Simulation summary

cubic IrMo3 in Pm-3n, cubic / PBEsol / lattice constant a: 4.940 Å / density: 13.22 g/cm³ / mean distance to the nearest neighbour: 2.543 Å / shortest distance from Mo to its first shell of neighbours: 2.470 Å / longest distance from Mo to its first shell of neighbours: 3.025 Å [expt.: a = 4.968 Å (A15)]
La2ScTiO6 in P4/mmm, at 6 GPa / PBEsol / density of states within about 0.2 eV of the Fermi level: 0.458 states/eV per atom
tetragonal Nb2YLaO8 in I-4, tetragonal / PBE (remark: doubtful) / mean electron mass: 3.37 electron masses
rhombohedral ScAgF4 in R-3m, rhombohedral / rev-vdW-DF2 (remark: doubtful) / hole mass (harmonic mean over directions): 4.697 m_e
ScFe6Ga6 in Immm / LDA / volume: 12.8 Å³ per atom [expt.: volume = 13.99 Å³/atom (diffraction)]
Eu3Pt7B2 in R-3m / PBE+U / net moment: 1.76 μB per atom
monoclinic ordered MoSe1.75Te0.25 in Pm, monoclinic, (001)-plane biaxial strain: +1.5% / PBE+D3(BJ) / longest distance from Se to its first shell of neighbours: 2.544 Å / strain normal to the (001) plane: -0.620 %
cubic SnAg2Li in Fm-3m, cubic, keeping the LiPd2Sn lattice / MACE-MPA-0 (machine-learned potential) / bulk modulus: 138 GPa
orthorhombic ordered In0.5Ga0.5As in Pmm2, orthorhombic / MACE-MPA-0 (machine-learned potential) / volume: 26.8 Å³ per atom
trigonal NbMoN in P3m1, trigonal / MACE-MPA-0 (machine-learned potential) / energy of formation: -0.50 eV per atom
Al3Ga2Sb3As2 in R3m / PET-OMat-S (machine-learned potential) / volume: 27.5 Å³ per atom
cubic SnCs2F6 in Fm-3m, cubic / r2SCAN / energy of formation: -3.00 eV per atom